Computed values

crystal & symmetry & system & theory & remark & result & experiment \\
\hline
ScRuBe4 & P-6m2 & no spin & r2SCAN & - & formation enthalpy -0.23 eV atom⁻¹ & - \\
potassium titanium phosphide K$_{2}$TiP$_{2}$ & No. 72 & - & r2SCAN & - & ρ 2.13 g cm⁻³; E$_{hull}$ (compound itself excluded from the hull) -21 meV/atom; E$_{coh}$ per atom 3.46 eV atom⁻¹ & - \\
double perovskite LiSr$_{2}$ReO$_{6}$ & No. 87 & - & PBE & - & magnetic moment 0.00 μB/atom & - \\
Dy$_{2}$SiTe & No. 194 & - & r2SCAN & - & Dy d-state contribution to the DOS at the Fermi level 0.15 per eV per Dy atom & - \\
sodium calcium oxide Na$_{2}$CaO$_{2}$ & No. 9 & - & r2SCAN & - & formation enthalpy -1.98 eV atom⁻¹ & - \\
rubidium copper antimonide Rb$_{2}$CuSb & No. 63 & - & r²SCAN+rVV10 & - & ρ 4.20 g cm⁻³; E$_{hull}$ (compound itself excluded from the hull) 37 meV/atom; E$_{coh}$ per atom 2.52 eV atom⁻¹ & - \\
In3GaBr4 & Pmm2 & - & r²SCAN+rVV10 & without LO-TO splitting & top zone-centre optical mode 149 cm⁻¹ & - \\
lithium rhodium silicide LiRhSi & No. 62 & - & r2SCAN & - & calculated bandgap 0.00 eV & - \\
lead palladium fluoride PbPdF$_{6}$ & No. 148 & - & HSE06 & - & calculated E$_{g}$ (direct) 3.77 eV & - \\
rubidium copper vanadium sulfide Rb$_{2}$CuVS$_{4}$ & No. 70 & - & PBE & - & cell volume per atom 28.0 Å^3/atom & volume = 26.55 Å³/atom (293 K, diffraction) \\
Sm-Ga compound SmGa$_{2}$ & No. 191 & - & PBEsol with Hubbard-I f levels & - & calculated band gap in the Hubbard-I approximation (zero or set by a 4f level) 0.0 eV & - \\
Li-Ca-Ir compound LiCa$_{2}$Ir$_{3}$ & No. 194 & - & r2SCAN & - & K$_{0}$ 118 GPa & - \\
calcium cobalt boride CaCo$_{2}$B$_{2}$ & No. 139 & - & r2SCAN & - & ρ 4.82 g cm⁻³; E$_{hull}$ (compound itself excluded from the hull) -15 meV/atom; E$_{coh}$ per atom 5.13 eV atom⁻¹; total DOS at the Fermi energy 0.16 per eV per atom & - \\
LiGd4RhSi4 & P21/m & - & r2SCAN & - & magnetic moment 0.00 μB/atom & - \\
chromium iron phosphide CrFeP & No. 62 & - & r2SCAN & - & magnetic moment 0.00 μB/atom & - \\
Ce-Ni-Ir compound CeNiIr$_{4}$ & No. 160 & - & r2SCAN & - & ρ 16.53 g cm⁻³; E$_{hull}$ (compound itself excluded from the hull) 288 meV/atom; E$_{coh}$ per atom 6.36 eV atom⁻¹; total DOS at the Fermi energy 0.79 per eV per atom & - \\